compound	space group	system	functional	result	lab value
monoclinic C4 Nb2 Ti3	C2/m	biaxial ε∥ = -3.6%, (010) plane	r2SCAN	unit-cell edge length a 9.862 angstrom; lattice constant b 3.176 angstrom; cell parameter along the c axis 7.282 angstrom; crystallographic density Dx 6.294 g/cm³; average nearest-neighbor distance ⟨dNN⟩ 2.072 angstrom; minimum distance from Nb to its nearest neighbors 2.112 angstrom	-
rhombohedral Al1 As1 Ga6 P6	R3m	under 2 GPa pressure	HSE06	unit-cell edge length a 3.854 angstrom; cell parameter along the c axis 66.08 angstrom; crystallographic density Dx 4.138 g/cm³; average nearest-neighbor distance ⟨dNN⟩ 2.353 angstrom; minimum distance from P to its nearest neighbors 2.344 angstrom; maximum distance from P to its first-shell neighbors 2.356 angstrom	-
orthorhombic Mo1 O12 W3	Pmmm	biaxial ε∥ = +1.6%, (010) plane	r2SCAN	unit-cell edge length a 3.865 angstrom; lattice constant b 5.315 angstrom; cell parameter along the c axis 10.93 angstrom; crystallographic density Dx 6.208 g/cm³; average nearest-neighbor distance ⟨dNN⟩ 1.911 angstrom; minimum distance from W to its nearest neighbors 1.907 angstrom	-
trigonal Ag1 Ga1 P2 Se6	P-31c	-	HSE06+D3	unit-cell edge length a 6.373 angstrom; cell parameter along the c axis 13.62 angstrom; crystallographic density Dx 4.944 g/cm³; average nearest-neighbor distance ⟨dNN⟩ 2.300 angstrom; minimum distance from Se to its nearest neighbors 2.190 angstrom; maximum distance from Se to its first-shell neighbors 2.190 angstrom	a = 6.375, c = 13.32 Å (diffraction); Ag1 Ga1 P2 Se6 (β, trigonal): density 5.05 g/cm³ (calculated from lattice parameters, X-ray density)